Simulation summary

- monoclinic B3ON2F (Cc): HSE06 hybrid DFT calculated band gap 6.16 eV
- trigonal Sb2TeSe2 (P-3c1): r2SCAN+D4 volume 30.4 Å³ per atom [observed: Sb2TeSe2 (R3m): volume 28.79 Å³/atom (diffraction)]
- cubic Pd4TlSb12 (Im-3): r2SCAN meta-GGA net moment 0.00 μB per atom
- hexagonal InBO3 (P-62c): G0W0 with spin-orbit coupling calculated band gap 5.24 eV [observed: InBO3 (calcite type, R-3c): band gap 5.3 eV (powder)]
- CuTiTeO6 (C2): HSE06 hybrid DFT calculated band gap 3.58 eV
- alpha-ThSi2: r2SCAN meta-GGA net moment 0.00 μB per atom
- rhombohedral Ni3Al5S (R-3m), (0001)-oriented surface, no spin: r2SCAN meta-GGA surface energy 0.04 J/m²
- monoclinic La8Ni2RuCu (Pm): r2SCAN+rVV10 volume 27.0 Å³ per atom
- rhombohedral Li2Sn2TeSe2 (R-3m): r2SCAN+rVV10 density 5.11 g/cm³, energy above competing phases 59 meV/atom, cohesive energy 3.33 eV/atom
- monoclinic Co4Sc3Cr2V3O16 (P2_1), (001)-oriented surface: r2SCAN meta-GGA ionization potential 3.84 eV
- monoclinic GdSb11As12Te36 (Cm): r2SCAN+rVV10 shear modulus 17 GPa, Young's modulus 40 GPa
- HgCdZn2Ti9N8 (P3m1): r2SCAN, for its lowest face surface energy 0.41 J/m², work function 4.42 eV
- orthorhombic HgUO4 (Cmmm): r2SCAN meta-GGA volume 15.5 Å³ per atom
- LaCu2Si (P63/mmc): r2SCAN meta-GGA net moment 0.14 μB per atom
- tetragonal V2O5 (P4/nmm): r2SCAN meta-GGA shear modulus 32 GPa, Young's modulus 81 GPa
- orthorhombic CaAs2O6 (Pbcn): HSE06 hybrid DFT calculated least direct gap 5.29 eV, density 3.44 g/cm³